Simulation summary

## orthorhombic Sr₂InNbS₆ [Pmm2]
DFT-PBE results
conduction-band effective mass: 0.75 m_e

## WCo2Al [P4/mmm]
DFT-r2SCAN results
electronic density of states near the Fermi level (within about 0.2 eV): 0.367 states/eV per atom
avg. Fermi velocity v_F: 4.635 10⁵ m/s

## orthorhombic Ba₃ZrTi₂O₉ [Cmm2], -0.8% biaxial strain parallel to (100)
DFT-PBEsol results
remark: doubtful
hole effective mass m_h* harmonically averaged over directions: 1.209 m_e

## beta-FeB, +1% biaxial strain parallel to (001)
DFT-r2SCAN results
electronic density of states near the Fermi level (within about 0.2 eV): 0.570 states/eV per atom
degree of spin polarisation around E_F: -44.20 %
largest local magnetic moment (spin contribution): 2.110 Bohr magnetons
measured: unstrained FeB (Pnma): ordered moment = 1.1 μB (for Fe, 4 K, magnetisation)

## monoclinic HfTaC₂ [P2/m], under uniaxial strain of +2.4% in the [100] direction
vdW-DF results
volume per atom: 12.3 Å³ per atom

## rhombohedral CdZnTe₂ [R3m], under uniaxial strain of +2% in the [11-20] direction
DFT-HSE06 results
theoretical band-gap energy: 1.39 eV

## rhombohedral Be₂Ir₄GaAl [R-3m], -0.8% biaxial strain parallel to (0001)
DFT-r2SCAN results
volume per atom: 12.2 Å³ per atom

## trigonal MgZnO₂ [P3m1]
DFT (LDA) results
volume per atom: 11.5 Å³ per atom